Computed values

L12 Pt3Sn, +1% uniaxial strain along [111] by vdW-DF-cx => electronic DOS in a window of about ±0.2 eV centered on the Fermi energy 0.310 states/eV per atom, mean carrier speed at the Fermi energy 2.982 10⁵ m/s, strain energy 1.082 meV atom⁻¹, axial stress under uniaxial loading (tensile positive) 2.112 GPa
Zr2Nb3CrN6 (P3m1), no spin by DFT-LDA (remark: doubtful: it includes the strain energy of another functional's geometry) => energy referenced to the state obtained from a ferromagnetic (FM) initial guess 122.0 meV per Cr atom
orthorhombic Pb2CdS3 (#71) by AM05 => calculated bandgap energy 0.52 eV
Cd5OTe4 (I-4m2), at 1.5 GPa by r²SCAN => me* 0.09 m_0
rhombohedral antimony(III) telluride (Sb2Te3) (#167) by GGA-PBEsol => mean atomic volume 34.7 A^3/atom [measured: Sb2Te3 (R-3m): volume = 31.24 Å³/atom (diffraction)]
hexagonal Ni6CuGe (#187), +2% uniaxial strain along [1-100] by GGA-PBEsol => strain averaged over the two transverse directions -0.652 %
cubic VMnFeIn (#216), on the lattice of VMnFeAl by GGA-PBEsol => electronic DOS in a window of about ±0.2 eV centered on the Fermi energy 0.676 states/eV per atom, mean carrier speed at the Fermi energy 1.996 10⁵ m/s, DOS spin polarization near EF -74.03 %, maximum site-projected spin moment 0.751 μ_B
hexagonal Mo3Co2Ni (#187) by PBEsol+SOC => calculated bandgap energy 0.00 eV
triclinic V2WSiGe5 (#1), -3.6% uniaxial strain along [010], other dimensions held by HSE => calculated bandgap energy 0.00 eV
tetragonal MnRu4Pb3 (#139) by r²SCAN => unit-cell edge length a 4.587 Å, cell length c 12.90 Å, ρ 13.23 g/cm3, average nearest-neighbour interatomic distance 2.777 Å, minimum first-shell distance around Mn 2.785 Å, first-shell Mn bond distance (max.) 2.785 Å
Sn5Ge10Pb (P3m1), -2% biaxial strain in the (0001) plane by r²SCAN (remark: doubtful) => strain energy 9.357 meV atom⁻¹
CoNiAgAl3 (I4/mmm), I4/mmm order with 80% unlike pairs by r²SCAN => electronic DOS in a window of about ±0.4 eV centered on the Fermi energy 0.479 states/eV per atom, configurational energy relative to the ordered I4/mmm structure containing 100% unlike pairs -5.905 meV atom⁻¹
tetragonal Ru2Ir9Co (#123), +2.4% biaxial strain in the (001) plane by GGA-PBEsol => electronic DOS in a window of about ±0.4 eV centered on the Fermi energy 1.072 states/eV per atom, DOS spin polarization near EF -0.28 %, strain energy 30.00 meV atom⁻¹, mean in-plane normal stress in the tension-positive convention 14.29 GPa
CdHg3Se4 (R3m) by Stillinger-Weber (force field) => Voigt–Reuss–Hill shear modulus 21.52 GPa, Young's modulus (Voigt–Reuss–Hill average) 56.74 GPa, single-crystal elastic constant C11 83.57 GPa, single-crystal elastic constant C12 37.70 GPa, single-crystal elastic constant C13 35.00 GPa, single-crystal elastic constant C33 86.34 GPa
SrFe2ZrO6 (P4/mmm) by SevenNet-0 (machine-learned potential) => lowest optical-branch frequency at the BZ center (negative for an imaginary mode) -268.2 cm^-1
monoclinic LiSeAsTe (#8) by optPBE-vdW => formation energy -0.43 eV atom⁻¹
MoCu5 (Cmmm) by GGA-PBEsol => electronic DOS in a window of about ±0.2 eV centered on the Fermi energy 0.523 states/eV per atom
cubic SiC2N4 (#224), +1% biaxial strain in the (001) plane by HSE => mean atomic volume 20.8 A^3/atom
trigonal Ba2NiAg3Si2 (#156), on the lattice of Ba2NiCu3Si2 by r²SCAN => average nearest-neighbour interatomic distance 2.648 Å, average distance from the Ag site to its 6 nearest neighbors 2.597 Å
monoclinic CsRbK2Pt2Te4 (#5), -1% biaxial strain in the (010) plane by GGA-PBEsol => mean atomic volume 33.4 A^3/atom
Cd2Mg2SeTe3 (P3m1) by B1WC => calculated minimum direct energy gap 2.111 eV
tetragonal EuMg2Ge2 (#139) by GGA-PBEsol => magnetization M 1.40 Bohr magnetons per atom
LiCdCl3 (C2/m) by optB88-vdW => mean atomic volume 25.0 A^3/atom
monoclinic CoNi2 (#12) by PET-OMat-S (machine-learned potential) => mean atomic volume 10.8 A^3/atom
tetragonal WCrIr6 (#123) by r²SCAN => mean atomic volume 14.3 A^3/atom
FeIr4Al3 (P4/mmm) by GGA-PBEsol (remark: without LO-TO splitting) => highest phonon wavenumber at q = 0 (without LO–TO splitting) 412 cm^-1
rhombohedral ordered HgSe0.125Te0.875 (#160) by HSE => calculated bandgap energy 0.00 eV
monoclinic Rb2Na2Cu2SbP (#6) by DFT-LDA => calculated minimum direct energy gap 0.704 eV
hexagonal ZrPdNiAl (#187) by GGA-PBEsol => electronic DOS in a window of about ±0.2 eV centered on the Fermi energy 0.675 states/eV per atom
tetragonal TiPt2Al (#123), -2% biaxial strain in the (001) plane by EAM (force field) (remark: doubtful: it relaxed to a cell whose proportions differ from the given one's by over 8%) => lowest optical-branch frequency at the BZ center (negative for an imaginary mode) 59.37 cm^-1
monoclinic C10H4Br4N2 (#9), at 4 GPa by r2SCAN+D3(BJ)-ATM => mean atomic volume 12.6 A^3/atom [measured: C10H4Br4N2 (Cc) at ambient pressure: volume = 15.21 Å³/atom (110 K, diffraction)]
cubic Tl2RbAsF6 (#225) by HSE => ρ 5.507 g/cm3, average nearest-neighbour interatomic distance 2.361 Å, unit-cell edge length a 9.375 Å, average distance from the Tl site to its 12 nearest neighbors 3.328 Å